First-principles data

α-lithium metaborate by HSE06@PBE → theoretical E_g 7.48 eV; vs lab value: optical gap = 7.56 eV (vacuum-UV transmission cutoff)
ZrF2 (zirconium difluoride), sheet by GGA-PBE → theoretical E_g 1.61 eV
β-stannous fluoride (P212121, #19), (001) face, 12.4 Å thick film by HSE06@PBE (remark: doubtful: the cells may differ in a second way, such as a distortion that only some of them made, so their differences needn't come from the stated change) → theoretical E_g 4.33 eV
GaBP2 (P3m1) by HSE06@PBE → theoretical E_g 1.02 eV
tetragonal Pb2ZrTiO6 (PZT 50/50) (I4mm, #107) by r2SCANh → theoretical E_g 3.53 eV
SrCaZn4P4 (C2/m) by mBJ → theoretical E_g 1.46 eV
rhombohedral Zn3GeO4 (R3m, #160), (11-20) face, 8.5 Å thick film by PBEsol+D3(BJ) → theoretical E_g 1.00 eV
cubic boron nitride, (110) face, 5.1 Å thick film by MS2 → theoretical E_g 3.05 eV; vs lab value: bulk BN (zinc blende, F-43m): band gap = 6.36 eV (8 K, luminescence excitation spectroscopy)
CrB-type CaSi (Cmcm), (001) surface, 3.9 Å film by GGA-PBEsol → theoretical E_g 0.00 eV
orthorhombic GeSiO4 (Cmmm, #65), (100) face, 12.3 Å thick film by r²SCAN → theoretical E_g 3.72 eV
SnCdSSe (R3m) by rev-vdW-DF2 → theoretical E_g 0.53 eV
SnBiSbTe4 (R3m) by DFT-LDA → theoretical E_g 0.20 eV
4H-silicon carbide by PBE+D3(BJ) → theoretical E_g 2.31 eV; vs lab value: band gap = 3.2 eV (4H, 300 K)
tetragonal Ba2CaPbO (P4/mmm, #123) by revPBE+D3(BJ) → theoretical E_g 0.00 eV
monoclinic In4GaP4As (Cm, #8), (010) face, 4.1 Å thick film by PBE+D3(BJ) → theoretical E_g 1.77 eV
orthorhombic AgCuAl2 (Imm2, #44), (100) face, 8.7 Å thick film by r²SCAN → theoretical E_g 0.00 eV